[DFT-PBEsol] Ga2 Li1 Pd1 (space group No. 225), (001) biaxial strain, ε_∥ = +2.4%, ε_⊥ = 0: density of states within about 0.2 eV of the Fermi level = 0.260 states/eV per atom, mean Fermi velocity = 10.01 10⁵ m/s, energy relative to the unstrained cell = 9.853 meV/atom, mean in-plane stress, positive in tension = 4.500 GPa
[WC] SnCuO2 (space group P4mm) (remark: doubtful): density of states within about 0.2 eV of the Fermi level = 0.325 states/eV per atom
[DFT-PBE] Li1 Mg2 Zn1 (space group No. 225): density of states within about 0.2 eV of the Fermi level = 0.262 states/eV per atom, mean Fermi velocity = 10.77 10⁵ m/s, Drude plasma energy (mean over directions) = 6.760 eV, resistivity times mean free path, ρλ (mean over directions) = 12.07 10⁻¹⁶ Ω m²
[DFT-PBE] Ta3Mo (space group P4/mmm): density of states within about 0.2 eV of the Fermi level = 1.091 states/eV per atom
[vdW-DF] ordered Ta0.6Nb0.4C (space group No. 12): density of states within about 0.2 eV of the Fermi level = 0.336 states/eV per atom
[DFT-PBE] CsCl-type TiRu: density of states within about 0.2 eV of the Fermi level = 0.273 states/eV per atom, shear modulus (Hill average) = 109.3 GPa, Young's modulus (Hill average) = 280.8 GPa, elastic constant C11 = 419.4 GPa, elastic constant C12 = 116.0 GPa, elastic constant C44 = 87.55 GPa
[DFT (LDA)] Fe5 Ni2 Pt3 (space group No. 10) (remark: doubtful): density of states within about 0.2 eV of the Fermi level = 0.800 states/eV per atom, spin polarisation near the Fermi level = -20.54 %
[PBEsol+D3(BJ)] B2 In1 N2 Sb1 (space group No. 156), under 6 GPa pressure: density of states within about 0.2 eV of the Fermi level = 0.128 states/eV per atom
[DFT-PBE] Fe4 Sb2 Zr3 (space group No. 189), +1.5% strain applied along the [11-20] axis (remark: doubtful: the average over energy may be far from the value at the Fermi level itself, and can even change the other way): density of states within about 0.2 eV of the Fermi level = 0.805 states/eV per atom
[DFT (LDA)] monoclinic CuF2 (space group P21/c) (remark: not the ground state; doubtful): density of states within about 0.2 eV of the Fermi level = 0.446 states/eV per atom, spin polarisation near the Fermi level = -49.68 %
[DFT-PBEsol] V2O5 (space group I4/mmm), on the lattice of Ta2O5: density of states within about 0.2 eV of the Fermi level = 0.405 states/eV per atom
[DFT-PBEsol] C4 Hf1 Nb1 Ta2 (space group No. 160): density of states within about 0.2 eV of the Fermi level = 0.292 states/eV per atom
[DFT-PBE] La1 Mn1 Si2 (space group No. 63): density of states within about 0.2 eV of the Fermi level = 0.415 states/eV per atom, spin polarisation near the Fermi level = -18.42 %, largest spin moment on one atom = 1.871 μB [observed: ordered moment = 2.07 μB (for Mn, 2 K, neutron powder diffraction)]
[DFT-PBE] Ni3 Pd1 Si4 (space group No. 6), +2.4% strain applied along the [010] axis: density of states within about 0.2 eV of the Fermi level = 0.267 states/eV per atom
[SCAN] Ge3 Pd1 Pt5 (space group No. 38), under 12 GPa pressure: density of states within about 0.2 eV of the Fermi level = 0.198 states/eV per atom
[DFT (LDA)] L12 TaIr3 (space group No. 221): density of states within about 0.2 eV of the Fermi level = 0.390 states/eV per atom, mean Fermi velocity = 5.876 10⁵ m/s
[DFT-PBE] Mn3 Ni3 P2 Sb1 (space group No. 174), under biaxial strain of +1.2% in the (0001) plane: density of states within about 0.2 eV of the Fermi level = 0.747 states/eV per atom, spin polarisation near the Fermi level = -44.80 %, largest spin moment on one atom = 2.429 μB, energy relative to the unstrained cell = 2.512 meV/atom, mean in-plane stress, positive in tension = 2.431 GPa
[DFT-r2SCAN] Al1 Li1 Zn1 (space group No. 99): density of states within about 0.2 eV of the Fermi level = 0.334 states/eV per atom, mean Fermi velocity = 9.603 10⁵ m/s
[DFT-PBE] Au1 Cd1 In8 (space group No. 21) (remark: doubtful): density of states within about 0.2 eV of the Fermi level = 0.417 states/eV per atom
[DFT (LDA)] MnAu2 (space group I4/mmm), at 10 GPa: density of states within about 0.2 eV of the Fermi level = 0.326 states/eV per atom, mean Fermi velocity = 7.622 10⁵ m/s, spin polarisation near the Fermi level = -3.10 %, largest spin moment on one atom = 3.695 μB [observed: MnAu2 (I4/mmm) at ambient pressure: ordered moment = 3.6 μB (powder, for Mn, 0 K, neutron diffraction)]
[LAK] A15 Mo3Ge, with the lattice vectors of Mo3Si: density of states within about 0.2 eV of the Fermi level = 0.478 states/eV per atom
[DFT-PBEsol] Nb1 O4 V1 (space group No. 119): density of states within about 0.2 eV of the Fermi level = 0.575 states/eV per atom, spin polarisation near the Fermi level = 89.72 %, largest spin moment on one atom = 1.647 μB, energy relative to the Pc structure = 42.22 meV/atom
[DFT-PBE] C1 Ge1 Si1 Sn1 (space group No. 25): density of states within about 0.2 eV of the Fermi level = 0.354 states/eV per atom, mean Fermi velocity = 7.323 10⁵ m/s
[DFT (LDA)] SnMoSe4 (space group P-6m2), on the lattice of SnMoS4: density of states within about 0.2 eV of the Fermi level = 0.358 states/eV per atom